| Compound | Space group | System | Method | Remark | Result | lab value |
|---|---|---|---|---|---|---|
| Ba₂SeH₂ | I4/mmm | uniaxial [100] strain of +1.6%, laterally clamped | ωB97X | - | calculated electronic band gap 7.55 eV | - |
| Co₆TiTa | I4mm | - | DFT-LDA | doubtful: it includes the strain energy of another functional's geometry | heat of formation -0.24 eV/atom | - |
| NbW3Se5Te3 | P3m1 | -1.5% uniaxial strain along [0001] | r2SCAN+rVV10 | - | volume 22.5 Å3/atom | - |
| MgSiB₄ | Cmmm | - | MACE-MPA-0 (machine-learned potential) | - | S-wave velocity of the polycrystalline material 4.966 km/s; Debye temperature from elastic constants 796.4 K | - |
| Co₃CuHf₂ | P6₃/mmc | - | HSE | - | magnetic moment 0.62 Bohr magnetons per atom | - |
| In2AlPAs2 | P3m1 | - | HSE12s | - | calculated electronic band gap 1.24 eV | - |
| CdK₂SiTe₄ | I-42m | (110)-plane biaxial strain: +1% | r²SCAN | - | volume 34.1 Å3/atom | - |
| NiCrF₆ | R-3 | (0001)-plane biaxial strain: -2% | r2SCAN0 | - | magnetic moment 0.00 Bohr magnetons per atom | - |
| γ′-trinickel aluminide | Pm-3m | - | MACE-MPA-0 (machine-learned potential) | - | heat of formation -0.43 eV/atom | formation enthalpy = -162 kJ/mol (solution calorimetry) |
| NiSb₂Se₆ | C2/m | - | r2SCAN+rVV10 | - | crystallographic density Dx 6.046 g/cm³; ⟨dNN⟩ 2.459 Å; cell length a 11.36 Å; b-axis length 3.788 Å; lattice parameter c 10.25 Å; conventional-cell β 104.8 degrees | - |
| Au₄NbMg₃ | P4/mmm | (001)-plane biaxial strain: +2% | r²SCAN | - | volume 17.5 Å3/atom | - |
| ZnFe₂RuC | P4/mmm | +2.4% axial strain in the [001] direction | GGA-PBEsol | - | volume 11.4 Å3/atom | - |
| InNi5 | P-62m | - | GGA-PBEsol | - | crystallographic density Dx 9.560 g/cm³; ⟨dNN⟩ 2.487 Å; cell length a 4.460 Å; lattice parameter c 4.116 Å; ⟨d⟩ from the In site to its 12 NNs 2.604 Å | - |
| Al₄In₂As₅Sb | P3m1 | P = 4 GPa | AM05 | - | calculated electronic band gap 0.62 eV | - |
| C₈H₂₁NO₄Te | P-1 | - | HISS+SOC | - | calculated direct gap Eg,dir 5.766 eV | - |
| UBa₂Na₂O₂S₄ | P-1 | +4.5% (001) biaxial strain, out-of-plane dimension fixed | HSE | - | calculated direct gap Eg,dir 2.646 eV | - |
| Co₃Ru₇Mo₂ | Pm | - | HSE | - | electronic density of states near the Fermi level (within about 0.4 eV) 0.565 states/eV per atom | - |
| LaGe (lanthanum monogermanide) | Cmcm | - | GGA-PBEsol | - | calculated electronic band gap 0.00 eV | LaGe (Pnma): band gap = 0 eV (metallic, no gap) |
| Al₂Mn₆BC | R-3m | - | PBEsol+DMFT | - | largest long-lived d-shell local moment in the paramagnetic state 2.339 Bohr magnetons; maximum equal-time d-shell moment 2.869 Bohr magnetons | - |
| Pt₂MnSe₆ | C2/m | magnetic moments reversed on every other (001) plane | r2SCAN+rVV10 | - | crystallographic density Dx 7.558 g/cm³; ⟨dNN⟩ 2.498 Å | - |
| InCoFe | I4mm | - | r²SCAN | - | bulk modulus K 125 GPa | - |
| CoRu₄WNb₂ | C2/m | - | r²SCAN | - | calculated electronic band gap 0.00 eV | - |
| hexagonal cesium nickel fluoride | P6₃/mmc | FM ordering | SCAN0 | - | magnetic moment 0.40 Bohr magnetons per atom | CsNiF3 (phase not stated): saturation moment per atom = 0.12 μB (4.2 K, not the form ordering near 2.7 K) |
| PtNiFe₈Mn₄ | C2 | - | MACE-MPA-0 (machine-learned potential) | without LO-TO splitting | highest-frequency Γ mode without LO–TO splitting 247 1/cm | - |
| BeMgSi₂As₄ | I-4 | -3% (001) biaxial strain, out-of-plane dimension fixed | DFT-LDA | doubtful | electron effective mass m* 0.38 m0 | - |
| ordered ZrW₀.₅Mo₀.₅S₄ | Pmm2 | - | GFN1-xTB (tight binding) | doubtful: it relaxed to a cell whose proportions differ from the given one's by over 8% | volume 19.3 Å3/atom | - |
| ordered RePtSe₂.₅Te₁.₅ | P3m1 | - | r2SCAN+SOC | doubtful | largest single-site spin moment (m_max) 2.290 Bohr magnetons | - |
| PtN₂ (platinum pernitride) | Pa-3 | (001)-plane biaxial strain: +0.8% | GGA-PBEsol | - | volume 9.3 Å3/atom | - |
| Ni₄CuCo₃ | P4/mmm | - | SevenNet-0 (machine-learned potential) | without LO-TO splitting | highest-frequency Γ mode without LO–TO splitting 263 1/cm | - |
| Al₄Fe₃Mn₂ | P-3m1 | P = 8 GPa | GGA-PBEsol | - | volume 11.3 Å3/atom | - |
| Ga₄Pd₂CoCa | R-3m | - | SevenNet-0 (machine-learned potential) | without LO-TO splitting | highest-frequency Γ mode without LO–TO splitting 180 1/cm | - |
| Se₃Te₂ | Cc | (001)-plane biaxial strain: +2.4% | MGGAC | - | hole effective mass (harmonic mean over directions) 0.948 m0 | - |